Computed values

## strontium peroxide in I4/mmm, No. 139, uniaxial strain ε = -2% along [100]
DFT-PBEsol results
volume: 13 Å³/atom
lab value: unstrained SrO2 (I4/mmm): volume = 13.76 Å³/atom (diffraction)